First-principles data

HfZrC in Imma; DFT (r2SCAN); magnetic moment per atom: 0.00 μ_B/atom
Cs2ZnGeTe4 in I-42m; r2SCAN+rVV10; magnetic moment per atom: 0.00 μ_B/atom
LaRhSe3 in Pnma; DFT (r2SCAN); magnetic moment per atom: 0.00 μ_B/atom
Hf2Ge8TaMoF32 in P-1; r2SCAN+rVV10 (remark: the magnetic order is undecided); magnetic moment per atom: 0.07 μ_B/atom
LiBC8 in C2/m; DFT (r2SCAN); magnetic moment per atom: 0.00 μ_B/atom
Pb3MgS4 in R-3m; r2SCAN+rVV10; magnetic moment per atom: 0.00 μ_B/atom
Ti2C in Fd-3m; DFT (r2SCAN); magnetic moment per atom: 0.00 μ_B/atom
type-II clathrate CsNa2Si17; DFT (r2SCAN); magnetic moment per atom: 0.00 μ_B/atom
HfNCl in R-3m; r2SCAN+rVV10; magnetic moment per atom: 0.00 μ_B/atom
NaIrS2 in P-3m1; DFT (r2SCAN); magnetic moment per atom: 0.00 μ_B/atom
Sc31GaSe32S16 in C2/m; r2SCANh; magnetic moment per atom: 0.00 μ_B/atom
RbNiVO4 in R-3; r2SCAN+U; magnetic moment per atom: 0.00 μ_B/atom
Pb2Zr4N3 in R-3m; r2SCANh; magnetic moment per atom: 0.00 μ_B/atom
K2Sc6Te9 in P63/mcm; r2SCAN+rVV10; magnetic moment per atom: 0.00 μ_B/atom
CaAlSiN3 in Cc; hybrid DFT (HSE06); magnetic moment per atom: 0.00 μ_B/atom
Co2NbGa in Fm-3m; DFT (r2SCAN); magnetic moment per atom: 0.50 μ_B/atom; vs experiment: saturation moment per atom = 0.3475 μB
Ba2Sr2SnTe5 in C2; hybrid DFT (HSE06); magnetic moment per atom: 0.00 μ_B/atom
Sr2MgOsSi2 in P4/nmm; DFT-PBEsol; magnetic moment per atom: 0.00 μ_B/atom
MgV3O4 in I4/mmm; r2SCAN+U; magnetic moment per atom: 0.00 μ_B/atom
LiSr2Zn2GaN4 in Cm; DFT (r2SCAN); magnetic moment per atom: 0.00 μ_B/atom
Sc2ZrN2 in Immm; DFT (r2SCAN); magnetic moment per atom: 0.00 μ_B/atom
CsAuTe in R-3; r2SCAN+rVV10; magnetic moment per atom: 0.00 μ_B/atom
BaTaO2N in Cmc21; r2SCAN+rVV10; magnetic moment per atom: 0.00 μ_B/atom
LuScO2 in R-3m; DFT (r2SCAN); magnetic moment per atom: 0.00 μ_B/atom